Calculated properties

Task: estimate the SevenNet-l3i5 (machine-learned potential) result for monoclinic Ti₄Co₂AgIn₄ (P2/m, No. 10).
Answer: mean atomic volume 18 Å³ per atom

Task: estimate the DFT (LDA) result for trigonal SiSe₂ (P3̄m1, No. 164).
Answer: mean atomic volume 21 Å³ per atom
Experimentally, SiSe2 (Ibam) has a volume of 28.28 Å³/atom (diffraction).

Q: What does DFT (r2SCAN) give for KMg4Bi3 (R-3m)?
A: The mean atomic volume is 32 Å³ per atom.

Q: What does DFT (r2SCAN) give for Hg3Zn3S2Se4 (P3m1)?
A: The mean atomic volume is 25 Å³ per atom.

Q: What does PET-MAD-S 1.6 (machine-learned potential) give for HfTi2PdNi3P4 (Pm) (at 2 GPa)?
A: The mean atomic volume is 14 Å³ per atom.

Task: estimate the DFT (PBEsol) result for monoclinic SnZn₅Se₃TeS₂ (Cm, No. 8).
Answer: mean atomic volume 20 Å³ per atom

Q: What does DFT (r2SCAN) give for orthorhombic BaCa₃Se₄ (Cmmm, No. 65)?
A: The mean atomic volume is 29 Å³ per atom.

Task: estimate the GFN1-xTB (tight binding) result for triclinic TaMo₄Se₁₀ (P1, No. 1) (at 3 GPa).
Answer: mean atomic volume 18 Å³ per atom

Q: What does DFT (r2SCAN) give for Ti2Cu3 (I4/mmm) (-1% biaxial strain in the (001) plane) (remark: doubtful)?
A: The mean atomic volume is 14 Å³ per atom.
Measurements on unstrained Ti2Cu3 (I4/mmm) find a volume of 13.77 Å³/atom (diffraction).

Q: What does DFT (PBEsol) give for RbYSe2 (R-3m)?
A: The mean atomic volume is 30 Å³ per atom.

Q: What does PET-MAD-S 1.6 (machine-learned potential) give for orthorhombic K₄Li₂AlGaP₄ (I222, No. 23) (at 2 GPa)?
A: The mean atomic volume is 22 Å³ per atom.

Task: estimate the DFT (r2SCAN) result for monoclinic TaTi₅O₁₂ (C2/m, No. 12).
Answer: mean atomic volume 11 Å³ per atom

Q: What does DFT (PBEsol) give for hexagonal Hf₄CdC₂As (P6̄m2, No. 187)?
A: The mean atomic volume is 16 Å³ per atom.

Task: estimate the hybrid DFT (HSE06) result for monoclinic Ru₂NiCu₂Al₅ (Cm, No. 8).
Answer: mean atomic volume 14 Å³ per atom

Q: What does PET-OMat-S (machine-learned potential) give for hcp Cu (P6₃/mmc, No. 194)?
A: The mean atomic volume is 12 Å³ per atom.
In experiments on Cu (Fm-3m), the volume is 11.81 Å³/atom (diffraction).

Q: What does DFT (PBEsol) give for trigonal KIrS₂ (P3̄m1, No. 164)?
A: The mean atomic volume is 20 Å³ per atom.

Task: estimate the DFT (r2SCAN) result for monoclinic AgCu₄NiSn₂ (Pm, No. 6).
Answer: mean atomic volume 15 Å³ per atom

Q: What does vdW-DF2 give for cubic CSe₂ (Pa3̄, No. 205) (at 3 GPa)?
A: The mean atomic volume is 27 Å³ per atom.

Task: estimate the PET-OMAD-S (machine-learned potential) result for tetragonal SrMg₂InGe (I4mm, No. 107).
Answer: mean atomic volume 25 Å³ per atom

Q: What does hybrid DFT (HSE06) give for hexagonal Au₂Pb₃ (P6₃/mmc, No. 194) (+0.5% biaxial strain in the (0001) plane)?
A: The mean atomic volume is 27 Å³ per atom.

Task: estimate the PET-OMat-S (machine-learned potential) result for rhombohedral HgIn₄Sb₄Se (R3m, No. 160) (-0.8% uniaxial strain along [11-20]).
Answer: mean atomic volume 35 Å³ per atom

Task: estimate the MACE-MPA-0 (machine-learned potential) result for tetragonal LaRu₂Si₂ (I4/mmm, No. 139).
Answer: mean atomic volume 18 Å³ per atom

Q: What does DFT (r2SCAN) give for tetragonal FeCdGe₂As₄ (I4̄, No. 82)?
A: The mean atomic volume is 24 Å³ per atom.

Q: What does DFT (r2SCAN) give for V7Mo2 (C2/m) (at 2 GPa)?
A: The mean atomic volume is 14 Å³ per atom.